Simulation summary

r2SCAN+D3(BJ) gives a 2D form of α-SnO (P4/nmm, No. 129) (3-layer slab) a calculated band gap Eg of 0.6 eV. As measured, SnO (P4/nmm) has an optical gap of 4.2 eV (nanostructure, 1 layer, electron energy-loss onset). hybrid DFT (HSE06) predicts that HgCdPb6Se2Te6 (Imm2, No. 44) has a calculated band gap Eg of 0.6 eV. DFT-PBE gives a (1 1 0)-oriented AlZnIr4B4 surface (C2/m, No. 12) (d_slab = 5.7 Å) a calculated band gap Eg of 0.0 eV. PBE0@PBE predicts that a (11-20)-oriented rhombohedral NbNaO3 surface (R3c, No. 161) (d_slab = 8.2 Å) has a calculated band gap Eg of 5.5 eV. When bulk NbNaO3 (Pbcm) is measured, the band gap is 3.48 eV. DFT (LDA) gives a 2D form of Fe2SSe (P21/m, No. 11) (1L) (remark: doubtful) a calculated band gap Eg of 0.0 eV. RPBE predicts that a (0 1 0)-oriented MnP-type PtSi surface (d_slab = 5.4 Å) has a calculated band gap Eg of 0.0 eV. Experimentally, bulk PtSi (B31, Pnma) has a band gap of 0 eV (a metal, no gap). DFT-PBEsol gives a (1 0 0)-oriented Sn3PbO8 surface (Cmmm, No. 65) (d_slab = 6.8 Å) a calculated band gap Eg of 1.0 eV. HSE06@PBE gives a (0 0 1)-oriented trirutile-type Ta2MgO6 surface (d_slab = 18.4 Å) a calculated band gap Eg of 4.7 eV. Experiment gives bulk Ta2MgO6 (P42/mnm) a band gap of 4.28 eV (absorption edge in optical transmission). DFT-PBE gives the (11-20) surface of MgSiO3 (R3c) (9.8 Å film) a calculated band gap Eg of 3.4 eV. Experimentally, bulk MgSiO3 (enstatite, Pbca) has a band gap of 8.8 eV (300 K, normal-incidence specular reflectance). HSE06@PBE predicts that a (1 0 0)-oriented ZrGeO4 surface (I-4m2, No. 119) (d_slab = 7.7 Å) has a calculated band gap Eg of 4.3 eV. HSE06+D3(BJ) predicts that LiInTe2 (P3m1) has a calculated band gap Eg of 0.7 eV. Experimentally, LiInTe2 (tetragonal, I-42d) has a band gap of 1.5 eV (direct). LAK predicts that a slab model of the (110) surface of HgSe (≈9 Å thick, Se → S substitution at the outermost Se sites) has a calculated band gap Eg of 0.9 eV. DFT (r2SCAN) gives a (1 0 0)-oriented TiSi surface (Cmmm, No. 65) (d_slab = 9.1 Å) a calculated band gap Eg of 0.0 eV. As measured, bulk TiSi (Pnma) has a band gap of 0 eV (metallic, no gap). DFT-PBEsol predicts that a (0 1 0)-oriented MoGeSi surface (Fdd2, No. 43) (d_slab = 6.6 Å) has a calculated band gap Eg of 0.0 eV. DFT (r2SCAN) predicts that a slab model of the (001) surface of NiCoGeSi (thickness: approx. 9 Å, indexing: ordered cell, substitution: Ir for outermost Co) has a calculated band gap Eg of 0.0 eV. GW (G₀W₀@PBEsol) predicts that ZrGe3O8 (P2/m, No. 10) has a calculated band gap Eg of 3.2 eV. DFT-PBE gives a slab model of the (10-10) surface of Ag (~7 Å thick) a calculated band gap Eg of 0.0 eV. DFT-PBEsol gives a (11-20)-oriented hcp Re surface (d_slab = 8.3 Å) a calculated band gap Eg of 0.0 eV. When bulk Re (P63/mmc) is measured, the band gap is 0 eV (a metal, no gap). DFT (r2SCAN) predicts that the (100) surface of AgCoAl (I4mm) (4.3 Å film) has a calculated band gap Eg of 0.0 eV. DFT-PBE predicts that a (11-20)-oriented PbCoMn surface (P63/mmc, No. 194) (d_slab = 4.5 Å) has a calculated band gap Eg of 0.0 eV. HSE06@PBE gives a sheet of ε-InSe (P-6m2) (2 layers) a calculated band gap Eg of 1.7 eV. Experiment gives InSe (P-6m2) an optical gap of 2.84 eV (film, 1 layer, 300 K, photoluminescence). BLYP gives a (0 0 1)-oriented rock-salt CaSe surface (d_slab = 11.9 Å) a calculated band gap Eg of 2.3 eV. Experimentally, bulk CaSe (NaCl structure, Fm-3m) has a band gap of 3.85 eV (2 K, indirect, X-Gamma). DFT-PBEsol predicts that a (0 0 1)-oriented Cu2Pt surface (I4/mmm, No. 139) (d_slab = 19.6 Å) has a calculated band gap Eg of 0.0 eV. PBEsol0 predicts that ScBiO2Se (Cmcm) has a calculated band gap Eg of 2.4 eV. DFT-PBEsol gives a (0 1 0)-oriented Ta2O5 surface (Cmmm, No. 65) (d_slab = 13.0 Å) a calculated band gap Eg of 1.0 eV. Experiment gives bulk Ta2O5 (phase not stated) a band gap of 3.9 eV. PBEsol+D3(BJ) predicts that Zn5S3Se2 (C2, No. 5) has a calculated band gap Eg of 1.7 eV. DFT-PBEsol gives a (11-20)-oriented AlGa2SbAs2 surface (P3m1, No. 156) (d_slab = 4.1 Å) a calculated band gap Eg of 1.5 eV. HSE06@PBE gives Ca2WMoO8 (I-4) a calculated band gap Eg of 5.4 eV. DFT (LDA) gives a (1 0 0)-oriented tetragonal HfO2 surface (d_slab = 7.2 Å) a calculated band gap Eg of 3.7 eV. When bulk HfO2 (amorphous) is measured, the band gap is 5.7 eV (electron energy loss spectroscopy). r2SCAN+SOC predicts that the (001) surface of ThPd (Pnma) (11.6 Å film) has a calculated band gap Eg of 0.0 eV. AM05+U predicts that Zn5MgO6 (Cm, No. 8) has a calculated band gap Eg of 1.9 eV. hybrid DFT (HSE06) predicts that Ni4LuY3Sb4 (P-43m, No. 215) has a calculated band gap Eg of 0.5 eV.